SnInAg9Au (Pm, No. 6); r2SCAN meta-GGA (remark: doubtful: it includes the strain energy of another functional's geometry); formation energy: -0.01 eV per atom
ordered K0.5Na0.5Cl (P-3m1, No. 164), under biaxial strain of +1.5% in the (0001) plane; TASK; CBM effective mass: 0.49 m_0
V2HgP4O14 (P-1, No. 2); DFT (PBE); calculated density: 3.975 g/cm³; nearest-neighbor distance averaged over all atoms: 1.621 Å; lattice parameter a: 4.856 Å; unit-cell edge length b: 7.088 Å; unit cell dimension c: 8.141 Å; average distance from the Hg site to its 6 nearest neighbors: 2.828 Å; vs experiment: a = 4.848, b = 6.892, c = 8.077 Å (single crystal, single-crystal X-ray diffraction, on the paper's own axes)
Pd4GeSi3 (P21); PET-OMat-S (machine-learned potential) (remark: without LO-TO splitting); highest-frequency Γ mode without LO–TO splitting: 351 cm-1
Al2YSi2 (P-3m1, No. 164), at 4 GPa; DFT (PBEsol); density of states at the Fermi level: 0.319 states/eV per atom
Co2W (P-3m1, No. 164), fixed WMo2 cell; PW91; magnetic moment: 0.76 μB/atom
MnCo3PbSi3 (R3); MACE-MPA-0 (machine-learned potential); G_VRH: 54.59 GPa; modulus of elasticity (Hill average): 141.2 GPa; C11: 207.3 GPa; C12: 84.54 GPa; C13: 68.60 GPa; C33: 172.3 GPa
Ni2Al3 (R-3m, No. 166), under biaxial strain of +2% in the (11-20) plane; DFT (PBEsol); mean atomic volume: 13.6 Å3/atom
CdMgAg4La2 (P4/mmm, No. 123); r2SCAN meta-GGA; formation energy: -0.26 eV per atom
Pb4Hg4S7Se (Cm); DFT (PBEsol); calculated density: 6.959 g/cm³; nearest-neighbor distance averaged over all atoms: 2.622 Å; lattice parameter a: 16.74 Å; unit-cell edge length b: 8.787 Å; unit cell dimension c: 6.276 Å; lattice angle β of the conventional cell: 90.19 deg
2H-SiC (P63mc), +1.5% biaxial strain in the (0001) plane; Vashishta (force field); lowest zone-center optical phonon frequency (negative if imaginary): 267.2 cm-1
ordered In0.4Ga0.6N (C2, No. 5), uniaxial [010] strain of -3%; DFT (PBEsol); d_max from Ga to its first coordination shell: 1.967 Å